crystal	space group	measured	method	result
Mn$_3$O$_2$Cl$_2$	R$\bar{3}$m, rhombohedral	-	r2SCAN+rVV10	max. atomic moment 4.20 μB; magnetization 0.00 T; energetic preference for ferromagnetism over the lowest-lying alternative ordering -90.2 meV per magnetic atom
copper bismuthate	C2/c, monoclinic	Bi2CuO4 (P4/ncc): ordered moment 0.63 μB (for Cu, very low temperature)	r2SCAN+rVV10	max. atomic moment 0.62 μB; magnetization 0.00 T; energetic preference for ferromagnetism over the lowest-lying alternative ordering -11 meV per magnetic atom
NiAs-type cobalt(II) selenide	P6$_3$/mmc, hexagonal	-	r²SCAN	max. atomic moment 1.54 μB; magnetization 0.53 T; absolute spin polarisation at the Fermi level 6 %
Mn$_2$RhPt$_2$	I4/mmm, tetragonal	-	r²SCAN	max. atomic moment 3.87 μB; magnetization 0.00 T; absolute spin polarisation at the Fermi level 0.0 %; energetic preference for ferromagnetism over the lowest-lying alternative ordering -190 meV per magnetic atom
copper nitrate	P2$_1$/c, monoclinic	-	r²SCAN	max. atomic moment 0.64 μB; magnetization 0.00 T; energetic preference for ferromagnetism over the lowest-lying alternative ordering -34 meV per magnetic atom
GdCrS3	Pnma	-	GGA-PBE	max. atomic moment 6.84 μB; magnetization 0.48 T; energetic preference for ferromagnetism over the lowest-lying alternative ordering -18 meV per magnetic atom
LiGdO$_2$	Pnma, orthorhombic	-	r²SCAN	max. atomic moment 6.83 μB; magnetization 0.00 T; energetic preference for ferromagnetism over the lowest-lying alternative ordering -3 meV per magnetic atom
BaMnRuAs$_2$	P4/mmm, tetragonal	-	r²SCAN	max. atomic moment 3.93 μB; magnetization 0.00 T; absolute spin polarisation at the Fermi level 0.0 %; energetic preference for ferromagnetism over the lowest-lying alternative ordering -434 meV per magnetic atom
LiMn$_2$F$_6$	P4$_2$nm, tetragonal	-	r2SCAN+U	max. atomic moment 4.14 μB; magnetization 0.00 T; energetic preference for ferromagnetism over the lowest-lying alternative ordering -12 meV per magnetic atom
NaHgF$_6$	I$\bar{4}$, tetragonal	-	r²SCAN	max. atomic moment 0.31 μB; magnetization 0.00 T; energetic preference for ferromagnetism over the lowest-lying alternative ordering -1.9 meV per magnetic atom
rubidium ferrite	Ama2, orthorhombic	RbFeO2 (Pbca): ordered moment 3.925 μB (for Fe, neutron powder diffraction)	r²SCAN	max. atomic moment 3.46 μB; magnetization 0.00 T; energetic preference for ferromagnetism over the lowest-lying alternative ordering -517 meV per magnetic atom
BaCu$_2$O$_3$	I4$_1$/amd, tetragonal	-	r2SCAN+rVV10	max. atomic moment 0.48 μB; magnetization 0.00 T; energetic preference for ferromagnetism over the lowest-lying alternative ordering -80 meV per magnetic atom